First-principles data

Formula & Symmetry & Case & expt. & Method & Remark & Result \\
\hline
rock salt yttrium mononitride & - & (001) face, d$_{slab}$ = 7.4 Å & - & PBE & - & VBM depth below vacuum 3.17 eV \\
trigonal SrAlGeH & #156 & - & a = 4.244 Å (powder diffraction) & r2SCAN & - & lattice parameter along the a axis 4.240 Å; c lattice constant 4.990 Å \\
elemental silver & - & (001) face, d$_{slab}$ = 4.1 Å & - & PBEsol & - & D(E) averaged from about 0.2 eV below to about 0.2 eV above E$_{F}$ 0.323 states/eV per atom \\
tetragonal TeSe$_{2}$ & #96 & - & - & HSE06@PBE & - & calculated widest DOS gap near the Fermi level E$_{F}$ 0.972 eV; calculated ε(lowest unoccupied) − ε(highest occupied) 0.972 eV \\
rhombohedral ordered Hf$_{0.5}$Zr$_{0.5}$C & #166 & - & - & PBEsol & - & lattice parameter along the a axis 3.280 Å; c lattice constant 32.14 Å \\
trigonal Ta$_{6}$C$_{2}$N & #149 & neutral carbon vacancy defect (Vac$_{\mathrm{C}}$) (site 2 of 2), 27 atoms per supercell, pure elements as reference & - & PBE & - & E$_{form}$ 2.35 eV \\
AlGaPAs & Pmc21 & - & - & PET-MAD-S 1.6 (machine-learned potential) & - & V/N 21.6 A^3/atom \\
orthorhombic HInO$_{2}$ & #31 & (100) face, d$_{slab}$ = 9.9 Å & HInO2 (Pmn21): optical gap = 3.7 eV (at an unstated temperature, by diffuse reflectance, on a powder) & AM05 & - & calculated lowest direct bandgap 1.691 eV \\
hcp Cu & P63/mmc & (10-10) surface, 8.7 Å film & Cu (Fm-3m): work function = 4.7 eV (photoelectric) & PBEsol & - & work function 4.73 eV \\
theophrastite (H$_{2}$NiO$_{2}$) & - & isolated sheet, 1 monolayer & - & LDA+U & - & max. atomic spin moment m$_{s}$ 1.689 μ_B \\
greenockite (cadmium(II) sulfide) & - & (10-10) face, d$_{slab}$ = 14.5 Å & bulk CdS (P63mc): band gap = 2.5 eV (298 K) & PBE0@PBE & - & calculated lowest direct bandgap 2.886 eV \\
YCd4SbS2O2 & P4/mmm & - & - & MACE-MPA-0 (machine-learned potential) & - & V/N 22.0 A^3/atom \\
monoclinic CaCd$_{2}$C$_{3}$N$_{6}$ & #12 & - & - & MACE-MPA-0 (machine-learned potential) & - & arithmetic mean of the Voigt and Reuss shear moduli 23.86 GPa; Hill-averaged Young's modulus 65.16 GPa; highest Γ-point phonon frequency of the simulation cell 2052 cm-1; ΔH$_{mix}$ relative to CaCN$_{2}$ (R-3m) and CdCN$_{2}$ (R-3m) -4.846 meV atom⁻¹; Poisson's ratio ν$_{H}$ in the Hill approximation 0.365; polycrystalline longitudinal elastic wave velocity v$_{l}$ 5.471 km s⁻¹ \\
orthorhombic Ga$_{2}$AlAs$_{3}$ & #44 & - & - & PBE0@PBE & - & calculated lowest direct bandgap 2.237 eV \\
beta-trisilicon tetranitride & #176 & substitutional oxygen impurity at the nitrogen site (O$_{\mathrm{N}}$) (site 2 of 2), dopant: O, 6.25% & undoped Si3N4 (amorphous): band gap = 5.0 eV (stoichiometric) & PBE+D3(BJ) & - & calculated widest DOS gap near the Fermi level E$_{F}$ 3.990 eV; calculated ε(lowest unoccupied) − ε(highest occupied) 0.000 eV \\
hexagonal SrLa & #187 & (11-20) face, d$_{slab}$ = 9.6 Å & - & PBE & - & D(E) averaged from about 0.2 eV below to about 0.2 eV above E$_{F}$ 1.823 states/eV per atom \\
monoclinic ordered Zr$_{0.4}$Ti$_{0.6}$N & #12 & neutral nitrogen vacancy defect (Vac$_{\mathrm{N}}$) (next to 2 Ti and 4 Zr), supercell of 30 atoms & - & PBEsol & - & D(E) averaged from about 0.4 eV below to about 0.4 eV above E$_{F}$ 0.414 states/eV per atom \\
monoclinic CsInTe$_{3}$ & #14 & (010) face, d$_{slab}$ = 19.9 Å & - & HSE06@PBE & - & calculated lowest direct bandgap 1.830 eV \\
HfTiNbVO8 & Pm & - & - & PBEsol & - & mean bond length at the Ti site for 6-fold coordination 1.976 Å; mean bond length at the Nb site for 6-fold coordination 1.998 Å \\
rhombohedral MgZnHf$_{2}$O$_{6}$ & #146 & - & - & PBE & - & bulk elastic modulus 163 GPa \\
trigonal AuInTe$_{2}$ & #156 & (11-20) face, d$_{slab}$ = 6.9 Å & - & PBE & - & VBM depth below vacuum 5.07 eV \\
monoclinic silicon dioxide & #5 & neutral silicon interstitial (Si$_{\mathrm{i}}$), supercell size: 24 atoms, chemical potential limit: O-rich & - & PBEsol & doubtful & E$_{form}$ 11.79 eV \\
tetragonal Ba$_{3}$Hf$_{2}$SnO$_{9}$ & #123 & substitutional nitrogen impurity at the oxygen site (N$_{\mathrm{O}}$) (site 2 of 4), dopant: N, 11.1% & - & PBE & - & total magnetic moment per cell 1 μ_B; max. atomic spin moment m$_{s}$ 0.908 μ_B \\
orthorhombic Zr$_{3}$WRu$_{2}$Si$_{3}$ & #38 & - & - & PBEsol & - & ΔE$_{f}$ -0.88 eV/atom \\
BiTe & P-3m1 & neutral Bi vacancy (site 1 of 3), 36-atom cell & - & PBE+D3(BJ) & doubtful & total magnetic moment per cell 0.006 μ_B; max. atomic spin moment m$_{s}$ 0.001 μ_B \\
AlB2-type VB2 & P6/mmm & (11-20) surface, 6.0 Å film & - & PBE & - & surface energy per unit area 3.17 J m-2 \\
monoclinic GeSiN$_{2}$O & #8 & neutral germanium interstitial (Ge$_{\mathrm{i}}$), supercell of 30 atoms & - & PBEsol & - & max. displacement of host atoms 0.881 Å \\
monoclinic tungsten sulfide selenide & #12 & - & - & rev-vdW-DF2 & - & V/N 19.7 A^3/atom \\
Mo4STe7 & P3m1 & neutral Te interstitial, 36-atom cell & - & rev-vdW-DF2 & doubtful & total magnetic moment per cell 0.108 μ_B; max. atomic spin moment m$_{s}$ 0.039 μ_B \\
tetragonal Ta$_{2}$NbC$_{3}$ & #139 & substitutional phosphorus impurity at the carbon site (P$_{\mathrm{C}}$) (next to 4 Nb and 2 Ta), 1/15 substitution & - & PET-OMAD-S (machine-learned potential) & - & ΔE$_{sub}$ 1.11 eV \\
tetragonal ordered InP$_{0.6}$As$_{0.4}$ & #119 & - & - & PBE & - & V/N 27.6 A^3/atom \\
monoclinic LuYO$_{3}$ & #8 & - & - & MACE-MPA-0 (machine-learned potential) & - & arithmetic mean of the Voigt and Reuss shear moduli 55.76 GPa; Hill-averaged Young's modulus 145.6 GPa; highest Γ-point phonon frequency of the simulation cell 597.8 cm-1; Poisson's ratio ν$_{H}$ in the Hill approximation 0.306; polycrystalline longitudinal elastic wave velocity v$_{l}$ 5.121 km s⁻¹; polycrystalline transverse sound velocity 2.709 km s⁻¹ \\